Simulation summary

Crystal  Space group  Case  observed  Method  Remark  Result
calcium and titanium co-doped zinc blende AlN, 4.17 at.% Ca and 4.17 at.% Ti on the cation sublattice  -  no applied stress, one SQS realization with cell contents Al<sub>44</sub>Ca<sub>2</sub>Ti<sub>2</sub>N<sub>48</sub>  -  r2SCAN  not checked against measurements  a lattice parameter 4.415 angstrom
zb-Al<sub>0.75</sub>Sc<sub>0.25</sub>N with 12.5% of the cations replaced by Zn and 4.17% of the N sites left vacant for charge compensation  -  no applied stress, one SQS realization with cell contents Al<sub>30</sub>Sc<sub>12</sub>Zn<sub>6</sub>N<sub>46</sub>  -  r2SCAN+rVV10  not checked against measurements  a lattice parameter 4.525 angstrom
8-formula-unit BaTiO<sub>3</sub> perovskite supercell with 1 Zr substituted for Ti  -  unstressed R3m structure, pseudo-cubic axes ordered a ≤ b ≤ c  -  r2SCAN+rVV10  not checked against measurements  unit cell parameter a 4.033 angstrom; unit-cell dimension b 4.033 angstrom; unit-cell dimension c 4.033 angstrom; unit-cell volume per formula unit (V/Z) 65.59 Å^3; mean angle subtended at a shared anion by adjacent octahedral cations 172.6 degrees; maximum deviation of the cell angles from 90° 0.1 degrees
Mg-doped wurtzite AlN with 18.8% cation substitution and compensating N vacancies on 6.25% of N sites  -  no applied stress, one SQS realization with cell contents Al<sub>39</sub>Mg<sub>9</sub>N<sub>45</sub>  -  LDA  not checked against measurements  a lattice parameter 3.160 angstrom; cell length c 4.965 angstrom
CaPb  P4/mmm  -  -  PBEsol  the lattice has imaginary phonons at 295 K in one or more functionals  unit-cell parameter a 3.544 angstrom; cell length c 4.555 angstrom
w-GaN:Sc with Sc at 25% of cation sites  -  (0001) thin film under +2% biaxial strain, one quasirandom Ga<sub>36</sub>Sc<sub>12</sub>N<sub>48</sub> supercell  -  LDA  not checked against measurements  a lattice parameter 3.304 angstrom; cell length c 5.049 angstrom
polar orthorhombic (Pca21) HfO<sub>2</sub> with Y on 6.25% of the cation sites and compensating vacancies on 1.56% of the O sites  -  (111) thin film under +3% biaxial strain, one quasirandom Hf<sub>30</sub>Y<sub>2</sub>O<sub>63</sub> supercell  -  r2SCAN  not checked against measurements  a lattice parameter 5.331 angstrom; cell length b 5.119 angstrom; cell length c 5.129 angstrom
layered hexagonal GaN co-doped with 4.17 cat% Li and 8.33 cat% Zr, held flat  -  no applied stress, one SQS realization with cell contents Ga<sub>42</sub>Zr<sub>4</sub>Li<sub>2</sub>N<sub>48</sub>  -  r2SCAN+rVV10  not checked against measurements  a lattice parameter 3.346 angstrom; cell length c 4.681 angstrom
layered hexagonal GaN co-doped with 8.33 cat% Zn and 8.33 cat% Si, held flat  -  no applied stress, one SQS realization with cell contents Ga<sub>40</sub>Zn<sub>4</sub>Si<sub>4</sub>N<sub>48</sub>  -  LDA  not checked against measurements  a lattice parameter 3.268 angstrom; cell length c 4.622 angstrom
3R-Nb<sub>2</sub>CS<sub>2</sub>  -  -  -  r2SCAN  without dispersion, so weakly bound layers or chains may lie too far apart  lattice parameter a (hexagonal setting) 3.292 angstrom; c<sub>hex</sub> 26.585 angstrom
layered hexagonal (held flat) AlN with B on 8.33% of the cation sites  -  clamped to the wurtzite phase's (0001) plane at -1% biaxial strain, one quasi-random Al44B4N48 cell  -  PBEsol  not checked against measurements  a lattice parameter 3.039 angstrom; cell length c 4.640 angstrom
polar orthorhombic (Pca21) HfO<sub>2</sub> with Mg on 3.12% of the cation sites and compensating vacancies on 1.56% of the O sites  -  (001) thin film under -1% biaxial strain, one quasirandom Hf<sub>31</sub>MgO<sub>63</sub> supercell  -  r2SCAN+rVV10  not checked against measurements  a lattice parameter 5.171 angstrom; cell length b 4.965 angstrom; cell length c 5.087 angstrom
wurtzite GaN with Ca on 4.17% of the cation sites and Ti on 4.17% of the cation sites  -  stress-free, one quasi-random Ga44Ca2Ti2N48 cell  -  r2SCAN+rVV10  not checked against measurements  a lattice parameter 3.206 angstrom; cell length c 5.195 angstrom
anatase cell of 8 TiO<sub>2</sub> units with 4 Ga and 4 Ta occupying Ti positions  -  most stable configuration found, cell and ions fully relaxed, P2/c symmetry, ideal anatase axes (a ≤ b)  -  PBEsol  not checked against measurements  unit cell parameter a 3.823 angstrom; unit-cell dimension b 3.823 angstrom; unit-cell dimension c 9.988 angstrom; unit-cell volume per formula unit (V/Z) 36.50 Å^3; maximum deviation of the cell angles from 90° 0.2 degrees
layered hexagonal Al<sub>0.67</sub>Sc<sub>0.33</sub>N alloyed with Ga (8.33% of the cation sublattice), flat layers imposed  -  ε<sub>xx</sub> = ε<sub>yy</sub> = 0% referred to the wurtzite phase's (0001) plane, one SQS realization, Al<sub>28</sub>Sc<sub>16</sub>Ga<sub>4</sub>N<sub>48</sub>  -  r2SCAN+rVV10  not checked against measurements  a lattice parameter 3.266 angstrom; cell length c 4.524 angstrom
cubic NaCl-structured Al<sub>0.83</sub>Sc<sub>0.17</sub>N with anion-site O (12.5% of anion sites) compensated by cation-site vacancies (4.17% of cation sites)  -  no applied stress, one SQS realization with cell contents Al<sub>38</sub>Sc<sub>8</sub>N<sub>42</sub>O<sub>6</sub>  -  PBEsol  not checked against measurements  a lattice parameter 4.127 angstrom
w-AlN:Sc with Sc at 25% of cation sites  -  no applied stress, one SQS realization with cell contents Al<sub>36</sub>Sc<sub>12</sub>N<sub>48</sub>  -  PBEsol  -  a lattice parameter 3.226 angstrom; cell length c 4.990 angstrom
layered hexagonal GaN alloyed with La (33.3% of the cation sublattice), flat layers imposed  -  ε<sub>xx</sub> = ε<sub>yy</sub> = +3% referred to the wurtzite phase's (0001) plane, one SQS realization, Ga<sub>32</sub>La<sub>16</sub>N<sub>48</sub>  -  LDA  not checked against measurements  a lattice parameter 3.496 angstrom; cell length c 5.398 angstrom
wurtzite ZnO with Be on 4.17% of the cation sites  -  stress-free, one quasi-random Zn46Be2O48 cell  -  LDA  not checked against measurements  a lattice parameter 3.164 angstrom; cell length c 5.119 angstrom
polar orthorhombic (Pca21) ZrO2 with Sr on 6.25% of the cation sites and compensating vacancies on 3.12% of the O sites, with the dopants filling adjacent cation planes in turn, normal to the polar phase's b axis  -  stress-free, Zr30Sr2O62 cell  -  PBEsol  not checked against measurements  a lattice parameter 5.277 angstrom; cell length b 5.058 angstrom; cell length c 5.119 angstrom
layered hexagonal (held flat) AlN with Sc on 29.2% of the cation sites  -  stress-free, one quasi-random Al34Sc14N48 cell  -  r2SCAN+rVV10  -  a lattice parameter 3.409 angstrom; cell length c 4.269 angstrom
w-GaN:In with In at 4.17% of cation sites  -  no applied stress, one SQS realization with cell contents Ga<sub>46</sub>In<sub>2</sub>N<sub>48</sub>  -  r2SCAN+rVV10  not checked against measurements  a lattice parameter 3.192 angstrom; cell length c 5.196 angstrom
graphitic-like hexagonal AlN (planarity enforced) with all-In cation columns along c making up 16.7% of the cation sites  -  Al<sub>40</sub>In<sub>8</sub>N<sub>48</sub> periodic cell, no epitaxial constraint, relaxed lattice  -  r2SCAN+rVV10  not checked against measurements  a lattice parameter 3.353 angstrom; cell length c 4.338 angstrom
CsCl-type TiRe  -  -  a = 3.118 Å (diffraction)  r2SCAN  -  unit-cell parameter a 3.1036 angstrom